Calculated properties

HSE06@PBE predicts that hexagonal MoTe<sub>2</sub> has a calculated minimum direct band gap of 1.465 eV. As measured, it has a smallest direct gap of 1.03 eV (room-temperature photoluminescence).

MACE-MPA-0 (machine-learned potential) gives HfSnPb<sub>2</sub>O<sub>6</sub> (P4/mmm) a polycrystalline shear modulus in the Voigt-Reuss-Hill approximation of 79.32 GPa, an aggregate Young's modulus Y (VRH) of 203.9 GPa, a C<sub>11</sub> of 265.8 GPa, a C<sub>12</sub> of 119.1 GPa, a C<sub>13</sub> of 94.68 GPa and a C<sub>33</sub> of 277.8 GPa.

r²SCAN gives GaCaLi (P-6m2) (under biaxial strain of -2.4% in the (0001) plane) (remark: doubtful) an average DOS within approximately ±0.2 eV of the Fermi level of 0.854 states/eV per atom and an energy difference ΔE with respect to the unstrained lattice of 7.470 meV/atom.

PET-OMat-S (machine-learned potential) gives NiMo<sub>6</sub>S<sub>8</sub> (R-3) (pressurized to 8 GPa) a volume of 16.3 Å^3/atom.

SevenNet-0 (machine-learned potential) gives Ag6O2ClBr (P4/mmm) (remark: without LO-TO splitting) a maximum zone-center phonon frequency (no LO-TO splitting) of 362 1/cm.

PET-OMat-S (machine-learned potential) predicts that AlInTe<sub>3</sub> (P6<sub>3</sub>/mmc) has a volume of 32.5 Å^3/atom.

HSE06@PBE gives monoclinic In3TeSeS (Cm, No. 8) (P = 3 GPa) a calculated electronic band gap of 0.90 eV.

PBEsol predicts that Hg<sub>6</sub>S<sub>5</sub>Te (P3m1) (fixed Cd<sub>6</sub>S<sub>5</sub>Te cell) has a mean distance to the closest neighbouring atom of 2.551 angstrom and an average of the 4 shortest interatomic distances from the Hg site of 2.577 angstrom.

PBE+U gives Fe6Cd4SbO12 (Fmm2) a volume of 18.1 Å^3/atom.

PBEsol gives Hg2SeTe (P3m1) a volume of 31.7 Å^3/atom.

GFN1-xTB (tight binding) gives SbB3N4 (Pmm2) (remark: without LO-TO splitting) a maximum zone-center phonon frequency (no LO-TO splitting) of 1606 1/cm.

PBEsol gives GeSb2Se2Te2 (R-3m) (at 2 GPa) a calculated electronic band gap of 0.00 eV.

HSE06@PBE gives ordered W<sub>0.5</sub>Mo<sub>0.5</sub>Se<sub>1.5</sub>Te<sub>0.5</sub> (P3m1) (pressurized to 1.5 GPa) a calculated minimum direct band gap of 1.853 eV.

PBEsol gives ZnSn<sub>4</sub>Se<sub>5</sub> (I4/mmm) a volume of 25.2 Å^3/atom.

r2SCAN+D3(BJ) gives ordered InSe<sub>0.25</sub>S<sub>0.75</sub> (P-3m1) (P-3m1 ordering, 0% unlike pairs) a volume of 27.2 Å^3/atom.

LAK predicts that an isolated sheet of ordered Mo<sub>0.25</sub>W<sub>0.75</sub>S<sub>2</sub> has a m<sub>h</sub>* (harmonic average over directions) of 2.279 m_e.

PBE predicts that ordered MgSn<sub>0.5</sub>Ge<sub>0.5</sub>O<sub>3</sub> (R3) (fixed Mg<sub>2</sub>TiGeO<sub>6</sub> cell) has a calculated minimum direct band gap of 3.543 eV.

PET-MAD-S 1.6+D3(BJ) (machine-learned potential) predicts that ordered Bi<sub>2</sub>S<sub>0.5</sub>Se<sub>0.5</sub>Te<sub>2</sub> (C2/m) (pressurized to 4 GPa) has a volume of 29.2 Å^3/atom.

r²SCAN predicts that diamond (C) (pressurized to 4 GPa) has a volume of 5.6 Å^3/atom. In the lab, C (Fd-3m) at ambient pressure shows a volume of 5.67 Å³/atom (283 K, diffraction).

PBE gives an isolated sheet of SnZrS<sub>4</sub> an electron affinity (EA) of 6.29 eV.

LDA predicts that an isolated sheet of Sb<sub>2</sub>Te<sub>3</sub> (+1% in-plane biaxial strain) has an energy difference ΔE with respect to the unstrained lattice of 1.462 meV/atom and an average in-plane stress σ<sub>2D</sub> (+ tensile, − compressive) of 0.788 N/m.

PBE predicts that B3NAs2 (P3m1) has a volume of 11.4 Å^3/atom.

GFN1-xTB (tight binding) predicts that Ge<sub>3</sub>C (Pmn2<sub>1</sub>) has an average DOS within approximately ±0.2 eV of the Fermi level of 0.034 states/eV per atom, a polycrystalline shear modulus in the Voigt-Reuss-Hill approximation of 50.49 GPa, an aggregate Young's modulus Y (VRH) of 129.1 GPa, an isotropic Poisson ratio (VRH) of 0.278, a H<sub>V</sub> (empirical estimate) of 7.624 GPa and a longitudinal wave velocity of the polycrystalline aggregate of 5.586 km s⁻¹.

PBE predicts that ScGdF<sub>6</sub> (P-3m1) has a ΔE<sub>f</sub> of -3.91 eV/atom.